DFT results

ωB97M-V//ωB97X-D3(BJ) predicts that the gas-phase DEA channel Si(SiCl₃)Cl + e⁻ → SiCl + SiCl₃⁻ (remark: not checked against measurements) has a thermochemical threshold at 0 K of -0.42 eV. LAK on r2SCAN geometries predicts that a Zn atom (neighbours O at 1.87, 1.90 and 1.91 Å; nearest metal Ga at 3.03 Å; 2.11 Å from the defect) at an O vacancy (charge +1; the missing O was bonded to 1 Ga and 3 Zn; nearest metals Ga at 1.8 Å, Zn at 2.1 Å, Zn at 2.7 Å, Ga at 2.8 Å and Zn at 3.1 Å) in non-crystalline Ga-Zn oxide of metal composition Ga:Zn = 1:1 (remark: a learned potential made the glass; this form is never the stable one in HSE06) has a local s spin magnetization inside the PAW sphere of -0.002 electrons, a p-projected spin density integrated over the atomic PAW sphere of 0.005 electrons and an on-site d spin population (PAW sphere) of 0.011 electrons. r2SCAN+rVV10 predicts that the tetragonal polymorph of Hf₀.₅Zr₀.₅O₂ (P42/nmc) with titanium replacing 6.25% of the host cations (lattice-matched to the polar phase's (111) plane under 0% biaxial strain, own minimum-energy orientation, cation disorder from a single Hf₁₅Zr₁₅Ti₂O₆₄ SQS) has a CN_eff(O) of 3.2 and an average length of bonds to O of 2.118 Å. a collision-limit estimate on ωB97M(2)//PBE0-D3(BJ) gives the gas-phase reaction ZnH(OSiMe3) → ZnH + OSiMe3 (remark: not checked against measurements) an upper-bound log10 k(p→∞) at 200 °C, with k in s⁻¹ of -32.9, an upper-bound log10 k(p→∞) at 300 °C, with k in s⁻¹ of -24.0 and an upper-bound log10 k(p→∞) at 400 °C, with k in s⁻¹ of -17.8. r2SCAN meta-GGA predicts that charge-compensated Ga-doped HfO₂, space group Pbcn (No. 60), 18.8% cation-site doping, 4.69% of O sites vacant (fully relaxed, single Hf₂₆Ga₆O₆₁ SQS) (remark: not checked against measurements) has a short lattice constant of the pseudocubic cell of 4.860 Å, a pseudocubic lattice parameter bpc, with apc ≤ bpc ≤ cpc of 5.176 Å and a longest pseudocubic lattice parameter of 5.698 Å. ωB97M-V//ωB97X-D3(BJ) gives gaseous GeH2(tBu) (name: (tert-butyl)dihydridogermanium) a Ge 4p character of the added electron's orbital in the geometry-optimised anion of 66 %, a Ge 4s character of the added electron's orbital in the geometry-optimised anion of 16 %, a H 1s character of the added electron's orbital in the geometry-optimised anion of 8 %, a C 2p character of the added electron's orbital in the geometry-optimised anion of 8 % and an rms radius of the added electron's orbital at the anion equilibrium geometry of 1.9 Å. rev-vdW-DF2//r2SCAN+rVV10 predicts that the reaction Si-H* + aniline → Si-NHPh* + H2 on H-passivated Si(110) with a single H bonded to every outermost Si atom (lateral cell area: 1.25 nm²) (remark: not checked against measurements) has a reaction energy to the adsorbed products, relative to the separated reactants of -0.47 eV, a reaction energy between isolated reactants and isolated products of -0.41 eV and an energy of desorption of the volatile product of 0.07 eV. PBEsol + SOC + Landauer transport gives fcc Ir Σ5 (310)[001] symmetric tilt grain boundary with N segregant (interstitial segregant, 4.28 atoms/nm² of boundary) (remark: the same calculation in r2SCAN missed its lab check on pure metals' clean boundaries; the solute changed the boundary's structure; the functionals differ widely on the added resistance; may not be converged) an increase in resistance-area product over the clean boundary of -0.056 fΩ m², a RA product of 0.770 fΩ m², an average electron reflection coefficient of 60.0 % and a Landauer conductance per unit area of 0.7794 ×10¹⁵ S/m². r2SCAN meta-GGA predicts that orthorhombic CuS (Cmcm) (axes a < b < c) has a lattice parameter a of 3.756 Å, a cell parameter along the b axis of 6.556 Å and a lattice constant c of 16.316 Å. Experiment gives it a = 3.763, b = 6.568, c = 16.225 Å (8 K, diffraction, on the paper's own axes). ωB97M-V/SMD//B3LYP-D4 predicts that the H₃O⁺-promoted hydrolysis of the Si–N bond of the Si3N4 model cluster Si(OH)₂F-NHSiH₃ in water (3 additional explicit water molecules, 1 M etchant, associative mechanism) (remark: this method missed its lab check) has a relative Gibbs energy of the pre-reactive complex (25 °C, separated reactants as zero) of 37.9 kJ mol⁻¹, a Gibbs free energy of the first transition state (Si-O bond formation) relative to the separated reactants at 25 °C of 46.8 kJ mol⁻¹, a G(first intermediate, adduct) − G(separated reactants) at 25 °C of 20.7 kJ mol⁻¹, a relative Gibbs energy of TS2 (hydrogen transfer, 25 °C, separated reactants as zero) of 21.6 kJ mol⁻¹, a second-intermediate free energy referenced to the free reactants (adduct, 25 °C) of 16.9 kJ mol⁻¹ and a Gibbs free energy of TS3 (Si-N bond cleavage) relative to the separated reactants at 25 °C of 32.1 kJ mol⁻¹. ωB97M-V//ωB97X-D3(BJ) predicts that loss of I⁻ from gaseous SnCl₂I⁻ to give SnCl₂ (remark: not checked against measurements) has a ΔE of dissociation at 0 K of 1.78 eV. ωB97M-V with measured sublimation enthalpies gives the reaction Ru(acac)2(CO)2(g) + 2 Al(CH3)3(g) → Ru(s) + 2 Al(acac)(CH3)2(g) + 3/4 Hacac(g) + 1/4 CO2(g) (Hacac: acetylacetone (enol), acac: acetylacetonate) (remark: this method missed its lab check) a reaction enthalpy at 298 K of -5.00 eV. ωB97M-V/SMD//B3LYP-D4 with 12 explicit outer waters predicts that the aqueous-phase conversion of [FeCl₅(H₂O)]²⁻ to [FeCl₆]³⁻ by uptake of Cl⁻ and loss of H₂O (remark: this method missed its lab check; the method's mean absolute error on like measurements is 1.8 log units) has a log10 K_assoc at T = 25 °C of -6.0 and a standard free energy of reaction (ΔG°_r, 25 °C) of 34.4 kJ mol⁻¹. r2SCAN on HSE06 geometries gives B on C's site in 4H-SiC (P63mc) (4H polytype, charge 0, spin 1/2, on the quasi-cubic site of C, about C1 symmetry, nucleus: Si with 3 C at 1.89 to 1.90 Å and 1 B at 1.92 Å, 1.92 Å from the atom with the most spin, mean of 2 alike) (remark: the isotropic part lacks core polarization) an A_iso(²⁹Si) of 21.0 MHz and a b(²⁹Si) (A∥ = a + 2b) of 0.54 MHz. B3LYP-D4/C-PCM predicts that the second intermediate in the aqueous cleavage of the Si-O bond of Si(OH)3-OHf(OH)3 (a cluster model of a silicate of Hf) by acid hydrolysis with H3O⁺ (3 further explicit waters, etchant at 1 mol/L, associative path; at this point: adduct) has a distance between the central Si and the leaving O of 1.852 Å. optB88-vdW//rev-vdW-DF2 gives CCCC(ads) → CCC(ads) + C(ads) on mixed-terminated (Co/Si) CoSi(100) (remark: not checked against measurements; the surface itself rearranges) an energy of reaction with all species adsorbed separately of 0.42 eV. HSE06 hybrid DFT gives V_{Al}–V_{As} in B3 AlAs (lowest-energy structure taken separately for each charge) (remark: not checked against measurements) a hydrostatic strain-induced shift in formation energy for charge state q = 0 at ΔV/V = -1.5% of -12 meV, a hydrostatic strain-induced shift in formation energy for charge state q = 0 at ΔV/V = +1.5% of -10 meV, a formation energy shift for q = 0 under -2% in-plane biaxial strain on (001), energetically preferred orientation of -77 meV, a formation energy shift for q = 0 under +2% in-plane biaxial strain on (001), energetically preferred orientation of -67 meV, a ΔE_form (-1% strain, uniaxial stress ∥ [110], q = 0, most stable orientation) of -24 meV and a ΔE_form (+1% strain, uniaxial stress ∥ [110], q = 0, most stable orientation) of -24 meV. GGA-PBEsol gives the band of the C-H stretch of CH3 bonded to N (mixed with the antisymmetric C-H stretch of CH3 bonded to N; the 2nd highest in wavenumber of 3 such; 3 modes per cell) at the reacting site after the step N-H* + Hf(NMe2)4 → N-Hf(NMe2)3* + HNMe2 on β-Si₃N₄(0001) (NH₂: 6.0 nm⁻², NH: 6.0 nm⁻²) (lateral cell size 1.5 nm²) (remark: such values missed their lab check in r2SCAN+rVV10; the product may have lower forms) an intensity-weighted band centre (harmonic) of 2874 cm⁻¹. RPBE//rev-vdW-DF2 gives the reaction Ta(CH3)3Cl2(g) + Si2Cl6(g) + 11/2 H2(g) → TaSi2(s) + 3 CH4(g) + 8 HCl(g) (remark: this method missed its lab check, putting depositions too far uphill) an electronic contribution to the reaction energy of 1.60 eV, a reaction free energy ΔG(T = 200 °C, pi = 1 bar for each gas) of -0.35 eV, a reaction free energy ΔG(T = 300 °C, pi = 1 bar for each gas) of -0.80 eV and a reaction free energy ΔG(T = 400 °C, pi = 1 bar for each gas) of -1.23 eV. scalar-relativistic ωB97M-V gives an isolated pair of neutral Zn and Cs atoms (lowest electronic state found, relative to the separate atoms) (remark: not checked against measurements) an interaction potential at an internuclear distance of 0.7 Å of 775.4 eV, an interaction potential at an internuclear distance of 0.8 Å of 469.0 eV, an interaction potential at an internuclear distance of 0.9 Å of 286.1 eV, an interaction potential at an internuclear distance of 1 Å of 179.1 eV, an interaction potential at an internuclear distance of 1.1 Å of 116.0 eV and an interaction potential at an internuclear distance of 1.2 Å of 77.57 eV. scalar-relativistic r2SCAN predicts that the arsenic–tungsten neutral-atom pair in isolation (lowest potential curve found, separated-atom asymptote set to zero) (remark: not checked against measurements; lacks spin-orbit coupling, which matters here) has an interaction potential at an internuclear distance of 1.6 Å of 9.621 eV, an interaction potential at an internuclear distance of 1.8 Å of 0.739 eV, an interaction potential at an internuclear distance of 2 Å of -2.620 eV and an interaction potential at an internuclear distance of 2.2 Å of -3.437 eV. HSE06 hybrid DFT predicts that W substitutional at the Zr site of freestanding single-layer 1T-ZrSe₂ has a highest stable charge state of 1 e and a most negative stable charge state of -1 e. r2SCAN+rVV10//rev-vdW-DF2 gives IrCl(CO)2 adsorbed on Al/Ir-terminated IrAl(110) (remark: the same calculation in rev-vdW-DF2 missed its lab check) an energy of formation from Ir(s), CH₄(g), H₂O(g), HCl(g) and H₂(g) of 2.18 eV. HSE06+rVV10 on r2SCAN+rVV10 geometries predicts that one Ni adatom on free-standing monolayer h-BN with a tetravacancy (one N and its three neighbours removed) with O substituted at all 6 rim sites (remark: not checked against measurements) has an activation energy for penetration of the sheet from the site where it lands of 0.45 eV. optB88-vdW//rev-vdW-DF2 gives the reaction Rh(acac)(CO)2(g) + 3/2 Al(CH3)3(g) → Rh(s) + 3/2 Al(acac)(CH3)2(g) + 1/8 Hacac(g) + 3/8 CO2(g) (Hacac: acetylacetone (enol), acac: acetylacetonate) (remark: this method missed its lab check, putting depositions too far uphill) an electronic contribution to the reaction energy of -4.27 eV, a reaction free energy ΔG(T = 200 °C, pi = 1 bar for each gas) of -3.35 eV, a reaction free energy ΔG(T = 300 °C, pi = 1 bar for each gas) of -3.19 eV and a reaction free energy ΔG(T = 400 °C, pi = 1 bar for each gas) of -3.03 eV. r2SCAN ΔSCF on r2SCAN+rVV10 geometries gives a surface Mo atom (bonded to 2 H and 10 Mo, and to P of the adsorbate; 0.1 Å above the adsorbate-free surface's top heavy atom) beside intact adsorbed PH3 on bare Mo(110) (coverage 0.89 per nm²) (remark: its lab check passed, but had no case like this; at best metastable, as a reacted form is lower) a Mo 3d5/2 binding energy (referenced to the Fermi level, calibrated to one measured line) of 227.71 eV, a Mo 3d5/2 CLS relative to the substrate component of -0.18 eV, a Mo 3d5/2 initial-state shift vs. the substrate line of -0.05 eV and a final-state (screening) contribution to the Mo 3d5/2 binding energy shift from the substrate line of -0.13 eV. r2SCAN + Landauer transport gives Sn substituting for Ru at the Σ5 (310)[001] symmetric tilt grain boundary in CsCl-type RuAl (3.55 solute atoms per nm²) (remark: this method missed its lab check on pure metals' clean boundaries; may not be converged) an increase in resistance-area product over the clean boundary of 0.13 fΩ m², a RA product of 2.52 fΩ m², an average electron reflection coefficient of 76.7 % and a Landauer conductance per unit area of 0.3041 ×10¹⁵ S/m². transition-state theory on r2SCAN+rVV10 predicts that the reaction Zn-O + H2O → Zn-OH + H-O of one molecule with one Zn-O bond in amorphous Zn₂SiO₄ network (single representative site, r(Zn–O) = 1.9 Å, 4 O on the attacked Zn, 1 Si + 2 Zn on the leaving O, angles to the bond 113°/119°) (remark: not checked against measurements; a learned potential made the glass; other bonds change too; includes the molecule's move from another atom, where it may react more easily; rough, as the saddle's unstable mode wasn't resolved; the attacked bond doesn't fully break; a higher saddle may lie on the way; no tunnelling or back reaction) has a lg A at 25 °C (prefactor A in s⁻¹, incl. ZPVE contribution) of 13.3, a lg A at 400 °C (prefactor A in s⁻¹, incl. ZPVE contribution) of 13.3 and a lg A at 900 °C (prefactor A in s⁻¹, incl. ZPVE contribution) of 13.4. scalar-relativistic r2SCAN gives the cobalt–germanium neutral-atom pair in isolation (lowest-lying electronic state obtained) an energy difference ΔE between the second-lowest and lowest electronic configurations found at a separation of 1.2 Å of 0.63 eV, an energy difference ΔE between the second-lowest and lowest electronic configurations found at a separation of 1.3 Å of 0.79 eV, an energy difference ΔE between the second-lowest and lowest electronic configurations found at a separation of 1.4 Å of 0.41 eV, an energy difference ΔE between the second-lowest and lowest electronic configurations found at a separation of 1.5 Å of 0.10 eV, an energy difference ΔE between the second-lowest and lowest electronic configurations found at a separation of 1.6 Å of 0.46 eV and an energy difference ΔE between the second-lowest and lowest electronic configurations found at a separation of 1.8 Å of 0.60 eV. LAK on r2SCAN geometries gives an O atom (bonded to 2 In, 1 Ga and 1 Zn; 3.70 Å from the defect) at an O vacancy (charge 0; the missing O was bonded to 2 In and 1 Ga; nearest metals In at 2.4 Å, In at 2.5 Å, Ga at 3.1 Å, Ga at 3.4 Å and In at 3.5 Å) in amorphous InGaZnO4 of low density (5.24 g/cm³) (remark: such values missed their lab check; a learned potential made the glass) a ¹⁷O NMR quadrupolar coupling parameter C_Q of -3.94 MHz. ωB97M-V//PBE0-D3(BJ) gives the gas-phase reaction TaF4(NiPr2) → TaHF4 + iPrN=CMe2 (remark: not checked against measurements) a 298 K reaction enthalpy of 193.0 kJ mol⁻¹, a free energy change ΔG for the reaction at 298 K, 1 bar of 135 kJ mol⁻¹, a free energy change ΔG for the reaction at 500 K, 1 bar of 95 kJ mol⁻¹ and a free energy change ΔG for the reaction at 700 K, 1 bar of 55 kJ mol⁻¹. r2SCAN+rVV10 gives the reaction CH3* + H* → CH4(g) (recombinative desorption) at two bonded surface atoms (Ga-CH3 and N-H) on otherwise uncovered (101̄0) surface of Al₀.₂₅Ga₀.₇₅N (1.29 nm² slab cell) (remark: this method missed its lab check on barriers; one random arrangement of the alloy) an activation energy of 2.40 eV and a barrier for the back reaction of the adsorbed products of 0.98 eV.